Simulation summary

compound  space group  system  method  remark  calculated electronic band gap [eV]  measured
Sn3Pb2Si3  P3m1  in the unit cell of Sn3Ge2Si3  HSE  -  0.00  -
Ti4CoCu8Al3  P4/mmm  -1.6% (001) biaxial strain  r²SCAN  -  0.00  -
SrPtGa2Pb  I4mm  at 10 GPa  AM05  -  0.00  -
BaIrRh2In4  R-3m  +4.5% (11-20) biaxial strain  HSE  -  0.00  -
TaPd8  I4/mmm  -  r2SCAN+rVV10  -  0.00  -
SrCu2O2  I41/amd  -  HSEsol  -  3.12  band gap = 3.3 eV
CaLaPt2Ni6B2  P6/mmm  -  MN15-L  -  0.00  -
NaB6C  Amm2  -  r²SCAN  -  1.67  -
Co4FePtNi12  P-1  [100] axis strained uniaxially by -2%  HSE12  -  0.00  -
TiVCr  Imma  in the unit cell of TiTaCr  GGA-PBEsol  -  0.00  -
Fe4As3PSe4  P1  P1 chemical order, 50% hetero-pairs  HSE  -  1.22  -
AuH4WNTe4  I-4  -  TPSSh  -  0.99  -
Cu4AgAl5  P4/mmm  under uniaxial strain of +2.4% in the [110] direction, other dimensions fixed  HSEsol  -  0.00  -
Ca3SiO  Imma  under uniaxial strain of +1% in the [010] direction, other dimensions fixed  HSE  -  0.59  unstrained Ca3SiO (Imma): band gap = 0.87 eV (powder, diffuse reflectance)
Ga2AlAs2Sb  P3m1  -  HSE  -  0.31  -
CaC2-type barium peroxide  -  -  HSE  -  3.80  -
KRb3Li4Te4  P-1  -  HISS  -  3.44  -
La5InSe4  I4/m  -  HSE  -  0.00  -
triclinic CaGe2O5  -  -  GW (G0W0 from HSE06)  -  5.68  -
SrLa2PbO6  R-3  on the lattice of CaLa2PbO6  HSE  -  4.47  -
Sc5SeS4  Immm  -1% uniaxial strain along [100]  HSEsol  -  0.00  -
thortveitite-type magnesium pyroarsenate  -  [010] axis strained uniaxially by +2%  PBEsol0  -  5.99  -
Ba4Sr3MgSn4  Pm  -  WC  doubtful: the gap is so narrow that the bands may be crossed or inverted  0.05  -
BaYLiSSe2  Cmcm  in the unit cell of BaScLiSSe2  HSE  -  2.19  -
Ti2VSSe5  P3m1  in the unit cell of Hf2VSSe5  sX-LDA  -  0.00  -
HgCoC4N4Se4  I-4  +1.6% biaxial strain in the (001) plane, other dimensions held  HISS  doubtful: the k-points may have missed a band edge, or a crossing of bands  3.76  -
post-perovskite magnesium metagermanate  -  +1% (100) biaxial strain  r²SCAN  -  3.48  unstrained MgGeO3 (Pbca): optical gap = 5.68 eV (polycrystal, 295 K, diffuse reflectance)
Ga7P5Sb2  R3m  +0.75% (10-10) biaxial strain  PBEsol+D3  -  0.00  -
Hf3Zr3RhSb2  P-62m  -  HSE  -  0.00  -
Ge2TeS3  C2  +1% uniaxial strain along [010], other dimensions held  r²SCAN  -  1.90  -
Ca2Ni2O5  P4/mmm  +2.4% (110) biaxial strain  HSEsol  doubtful  0.79  -
copper gallium oxide  Pna21  [001] axis strained uniaxially by -2.4%  CAM-B3LYP  -  4.51  unstrained CuGaO2 (Pna21): band gap = 1.47 eV (powder, diffuse reflectance absorption edge)